Simulation summary

compound & symmetry & case & functional & remark & result & experiment \\
\hline
V₅GeB₂ & I4/mcm, no. 140 & gap: HSE06 & r²SCAN, with independent particles & - & thickness giving an optical density (OD) of 3 at a wavelength of 193 nm 52 nm; film n at 193 nm 1.61; extinction coefficient κ of the film at a wavelength of 193 nm 2.07 & - \\
MnInAlS4 & I-4 & - & r²SCAN+rVV10 & - & mean atomic volume 22.7 Å3/atom & - \\
Y₄In₄O₁₁ & P1, no. 1 & - & strained cells' stresses (r²SCAN) & - & longitudinal elastic modulus (AMSET input) 217 GPa & - \\
hexagonal Sc₃In & - & - & r2SCAN & - & maximum local magnetic moment 0.46 μ_B; saturation magnetization 0.24 T; spin polarization ratio at the Fermi energy (absolute value) 80 %; ferromagnetic stabilization energy relative to the lowest competing magnetic order 12 meV per magnetic atom & ordered moment = 0.051 μB (for Sc, magnetisation), saturation moment per atom = 0.045 μB (hexagonal) \\
HfVBr6 & P-31m & - & r²SCAN+U with the gap of HSE06, with independent particles & - & extinction coefficient κ of the film at a wavelength of 248 nm 0.63; film n at 248 nm 2.45 & - \\
Cu₅Zn₂Ge & I4/mmm, no. 139 & - & isotropic Eliashberg theory in r²SCAN & - & r2SCAN-based critical temperature within the isotropic Migdal–Eliashberg formalism 0.0 K & - \\
Al₂Si₂O₇ & C2/c, no. 15 & - & r2SCAN & without LO-TO splitting & highest-frequency Γ mode without LO–TO splitting 1130 1/cm & - \\
Lu2SiI2 & R-3m & - & r²SCAN+D4 & - & bulk elastic modulus 25 GPa & - \\
A15 Mo₃Al & Pm3̄n, no. 223 & - & phonons alone in r²SCAN, at 300 K & - & electronic mean free path ℓ at T = 300 K from r²SCAN, with any spin–orbit coupling correction included 7.3 nm; intrinsic (phonon-limited) resistivity ρe-ph at T = 300 K (r²SCAN plus SOC correction, if any) 21.40 μΩ cm & - \\
LiMnVF₆ & P4₂nm, no. 102 & - & HSE06 with independent particles, at long wavelengths & - & static-limit birefringence Δn(0) at the HSE06 independent-particle level 0.019; n(0) (HSE06, IPA) 1.49 & - \\
Sc3ReO & R-3c & - & r2SCAN & - & width of the energy window where the principal components of Re ε differ in sign 0.00 eV; C* (CIE L*C*h) 7; L* 78; a* 6; colour coordinate b* -3; minimum plasma energy over polarizations 2.93 eV & - \\
Ta₃Mo & Fm3̄m, no. 225 & - & r2SCAN & - & mean atomic volume 17.3 Å3/atom & - \\
4H-ZnS & - & - & r²SCANh & - & mean atomic volume 19.6 Å3/atom & volume = 19.81 Å³/atom (4-layer polytype, diffraction) \\
LiLa₄AlO₈ & Cmmm, no. 65 & (110) slab & r2SCAN & - & surface formation energy 1.01 J/m² & - \\
rhombohedral LaFeO₃ & - & - & harmonic phonons in HSE06 (as a correction to r²SCAN's, with PBEsol+U's Born charges) & - & HSE06 highest zone-center phonon frequency without the non-analytical correction 701 1/cm; wavenumber of the largest imaginary mode at the HSE06 level (written as negative, 0 if absent) -34 1/cm; lowest zone-center optical phonon frequency (HSE06, imaginary shown as negative) -34 1/cm; HSE06-calculated lowest vibrational frequency among modes that double the unit cell (negative for an unstable mode) 49 1/cm; maximum phonon frequency (HSE06) 701 1/cm & LaFeO3 (Pnma): highest zone-centre phonon = 641.9 cm⁻¹ (powder, 80 K, Raman) \\
Ti₈CN₇ & Fm3̄m, no. 225 & - & r2SCAN & - & G 205 GPa; E 498 GPa & - \\
Tl₄Nb₂O₇ & P3̄m1, no. 164 & - & r2SCAN & - & bulk elastic modulus 29 GPa & - \\
La₂Zr₂O₅S₂ & I4/mmm, no. 139 & - & r2SCAN & - & calculated Kane energy at the minimum direct band gap 0.00 eV & - \\
BiZnO₃ & R3, no. 146 & - & AMSET without the carriers' screening of phonons (r²SCAN's bands fitted to HSE06's, with spin-orbit coupling) & - & AMSET-calculated electron mobility μe at 900 K 3 cm²/Vs; n-type PF_max at 900 K calculated with AMSET 3.5 μW/(cm K²); Seebeck coefficient calculated with AMSET at 900 K and an electron concentration of 10¹⁹ cm⁻³ -419 μV/K; maximum figure of merit zT under electron doping at 900 K using an assumed lattice thermal conductivity 0.25; second-best-axis μn at 900 K computed with AMSET 3 cm²/Vs; inverse electron lifetime due to polar phonons in the impurity-free crystal at 900 K 501.3 per ps & - \\
Rb2WO4 & C2/m & (100) surface & r²SCAN+rVV10 & - & surface formation energy 0.32 J/m² & - \\
ScGaO₃ & R3̄, no. 148 & - & r2SCAN & - & calculated minimum direct band gap 4.98 eV & - \\
brownmillerite Sr2In2O5 & Ima2 & - & r2SCAN & - & bulk elastic modulus 110 GPa & - \\
Nb₂VC₂ & R3̄m, no. 166 & spin-orbit: if heavy & phonons alone in r²SCAN, at 300 K & - & intrinsic (phonon-limited) resistivity ρ at 300 K 18.08 μΩ cm; electron mean free path λ (300 K) 7.5 nm & - \\
CdIn₄P₄Se & I4̄, no. 82 & - & r²SCAN+rVV10 & - & mean atomic volume 26.1 Å3/atom & - \\